tetragonal V₂FeCo in P4/mmm, in the unit cell of Ti₂FeCo | SCAN | density of states within about 0.2 eV of the Fermi level: 1.060 states/eV per atom | mean Fermi velocity: 2.301 10⁵ m/s | spin polarisation near the Fermi level: 50.51 % | largest spin moment on one atom: 1.829 μB
beta-WB in Cmcm, +1.2% biaxial strain in the (001) plane | HSE | density of states within about 0.2 eV of the Fermi level: 0.334 states/eV per atom | mean Fermi velocity: 7.773 10⁵ m/s | energy relative to the unstrained cell: 6.381 meV/atom | mean in-plane stress, positive in tension: 8.018 GPa
cubic LaAu in Pm3̄m | r²SCAN | density of states within about 0.2 eV of the Fermi level: 0.792 states/eV per atom | mean Fermi velocity: 6.076 10⁵ m/s | shear modulus (Hill average): 19.40 GPa | Young's modulus (Hill average): 53.42 GPa | energy relative to the Pnma structure: 61.84 meV/atom | Poisson's ratio (Hill average): 0.377
Ti2Mo5Co in Pmmm, +3% uniaxial strain along [100] | GGA-PBEsol | density of states within about 0.2 eV of the Fermi level: 0.796 states/eV per atom | spin polarisation near the Fermi level: 8.26 % | largest spin moment on one atom: 0.856 μB | energy relative to the unstrained cell: 10.82 meV/atom | uniaxial stress, positive in tension: 7.627 GPa
cubic Cu₃Ga in Pm3̄m | GGA-PBEsol | density of states within about 0.2 eV of the Fermi level: 0.289 states/eV per atom | mean Fermi velocity: 10.78 10⁵ m/s | shear modulus (Hill average): 49.65 GPa | Young's modulus (Hill average): 134.3 GPa | elastic constant C11: 183.4 GPa | elastic constant C12: 136.6 GPa
tetragonal Sr₂PdCd in P4/mmm | HSE | density of states within about 0.2 eV of the Fermi level: 0.420 states/eV per atom
tetragonal dicobalt boride in I4/mcm, +0.5% uniaxial strain parallel to [110] | GGA-PBEsol | density of states within about 0.2 eV of the Fermi level: 1.058 states/eV per atom | spin polarisation near the Fermi level: -49.35 % | largest spin moment on one atom: 0.958 μB | energy relative to the unstrained cell: 0.215 meV/atom | uniaxial stress, positive in tension: 1.495 GPa; vs experiment: unstrained Co2B (tetragonal CuAl2-type, I4/mcm): ordered moment 0.8 μB (for Co)
monoclinic PdPtTi₂ in Pm, in the unit cell of NiPdTi₂ | rMS-RPBEl | density of states within about 0.2 eV of the Fermi level: 0.869 states/eV per atom | mean Fermi velocity: 3.271 10⁵ m/s
BaVS3 in Pm-3m, at 2 GPa | rev-vdW-DF2 | density of states within about 0.2 eV of the Fermi level: 0.530 states/eV per atom | spin polarisation near the Fermi level: 16.51 %
tetragonal NbMoPt₆ in P4/mmm | r2SCAN+SOC | density of states within about 0.2 eV of the Fermi level: 0.707 states/eV per atom | largest spin moment on one atom: 1.911 μB | largest orbital moment on one atom, in size: 0.051 μB
tetragonal CdGa₂ in I4/mmm | HSE (remark: doubtful: it relaxed to a cell whose proportions differ from the given one's by over 8%) | density of states within about 0.2 eV of the Fermi level: 0.358 states/eV per atom | mean Fermi velocity: 13.25 10⁵ m/s
rhombohedral TaMoS₂Se₂ in R3m | rev-vdW-DF2 | density of states within about 0.2 eV of the Fermi level: 0.446 states/eV per atom
cubic KAlHfTiO₆ in F4̄3m | LDA | density of states within about 0.2 eV of the Fermi level: 0.379 states/eV per atom
Co4ZnSi3 in R3 | r²SCAN | density of states within about 0.2 eV of the Fermi level: 0.239 states/eV per atom | spin polarisation near the Fermi level: -29.68 % | largest spin moment on one atom: 0.684 μB
tetragonal Sc₂PdAl₄Ge₂ in I4/mmm | GGA-PBEsol | density of states within about 0.2 eV of the Fermi level: 0.355 states/eV per atom
rhombohedral MgVBr₆ in R3̄ | r²SCAN | density of states within about 0.2 eV of the Fermi level: 0.521 states/eV per atom | spin polarisation near the Fermi level: 99.73 % | largest spin moment on one atom: 1.409 μB
orthorhombic MoRh₂Pt in Pmm2, +1.5% uniaxial strain parallel to [010] | vdW-DF-C09 | density of states within about 0.2 eV of the Fermi level: 1.075 states/eV per atom | mean Fermi velocity: 3.554 10⁵ m/s | energy relative to the unstrained cell: 4.050 meV/atom | uniaxial stress, positive in tension: 5.840 GPa
trigonal InB₂P₂Sb in P3m1 | WC+SOC | density of states within about 0.2 eV of the Fermi level: 0.139 states/eV per atom
orthorhombic NiIr₅ in Cmmm, +2% (001) biaxial strain | WC | density of states within about 0.2 eV of the Fermi level: 1.276 states/eV per atom
Ti2PtNi in P21/m | mBEEF | density of states within about 0.2 eV of the Fermi level: 0.886 states/eV per atom
Ti2Ta5 in I4/mmm, -3.6% biaxial strain in the (100) plane | r²SCAN | density of states within about 0.2 eV of the Fermi level: 1.534 states/eV per atom | energy relative to the unstrained cell: 24.52 meV/atom | mean in-plane stress, positive in tension: -5.064 GPa
orthorhombic TaTiCo₆ in Pmm2, -2% (001) biaxial strain | GGA-PBEsol | density of states within about 0.2 eV of the Fermi level: 1.136 states/eV per atom | spin polarisation near the Fermi level: -45.97 % | largest spin moment on one atom: 0.975 μB | energy relative to the unstrained cell: 11.86 meV/atom | mean in-plane stress, positive in tension: -8.324 GPa
orthorhombic Mn₃Cu in Pmmn, -1.5% uniaxial strain parallel to [001] | GGA-PBEsol (remark: doubtful) | density of states within about 0.2 eV of the Fermi level: 1.058 states/eV per atom | spin polarisation near the Fermi level: 14.39 % | largest spin moment on one atom: 1.043 μB | energy relative to the unstrained cell: 5.368 meV/atom | uniaxial stress, positive in tension: -6.555 GPa
monoclinic ordered Sc₂Sn₀.₅Ge₀.₅Se in P2/m | LAK | density of states within about 0.2 eV of the Fermi level: 0.241 states/eV per atom
tetragonal BaCuGa₃ in I4mm | GGA-PBEsol | density of states within about 0.2 eV of the Fermi level: 0.418 states/eV per atom
cubic Ti₃HfO in Pm3̄m | r2SCAN+SOC | density of states within about 0.2 eV of the Fermi level: 0.673 states/eV per atom
La2Au4Zn2AlGa in C222, +1.8% shear strain between [100] and [010] | r²SCAN (remark: doubtful: the k-mesh, or the interpolation on it, may be too coarse) | density of states within about 0.2 eV of the Fermi level: 0.606 states/eV per atom
trigonal CoNiCl₆ in P3̄1m, +1% uniaxial strain parallel to [0001] | rev-vdW-DF2 (remark: doubtful: the average over energy may be far from the value at the Fermi level itself, and can even change the other way) | density of states within about 0.2 eV of the Fermi level: 0.492 states/eV per atom
monoclinic Ta₂Ru in C2/m, under uniaxial strain of +2.4% in the [100] direction, other dimensions fixed | r²SCAN | density of states within about 0.2 eV of the Fermi level: 0.637 states/eV per atom | energy relative to the unstrained cell: 8.719 meV/atom | uniaxial stress, positive in tension: 6.937 GPa
orthorhombic Mn₃Ir₄Ga in Pmmm, -2.4% (001) biaxial strain | HSE | density of states within about 0.2 eV of the Fermi level: 0.400 states/eV per atom | spin polarisation near the Fermi level: 40.25 % | largest spin moment on one atom: 3.875 μB
HgInAs in C2/m, +2.4% uniaxial strain along [001], other dimensions held | LDA | density of states within about 0.2 eV of the Fermi level: 0.305 states/eV per atom
orthorhombic In₂Al₂NAs₃ in Amm2, strained +2.25% in shear between [100] and [001] | r²SCAN (remark: doubtful: the average over energy may be far from the value at the Fermi level itself, and can even change the other way) | density of states within about 0.2 eV of the Fermi level: 0.099 states/eV per atom